Bi2Te2S in R-3m, +0.8% biaxial strain in the (0001) plane by revPBE+D3(BJ) (remark: doubtful: the gap is so narrow that the bands may be crossed or inverted) → theoretical direct band gap 0.055 eV; vs measured: unstrained Bi2Te2S (R-3m): band gap = 0.22 eV (polycrystal, from the Seebeck coefficient against temperature)
LiFeP in P4/nmm, uniaxial strain ∥ [001]: -1.5% by PET-MAD-S 1.6 (machine-learned potential) → energy relative to the unstrained structure 0.978 meV per atom, uniaxial tensile stress (negative in compression) -1.605 GPa
tetragonal potassium niobate, biaxially strained by -2.4% in the (001) plane by GGA-PBE → energy relative to the unstrained structure 3.454 meV per atom, average of the two in-plane principal stresses (tension taken as positive) 0.835 GPa
TiSi3C4 in P3m1 by HSE → theoretical energy band gap 1.55 eV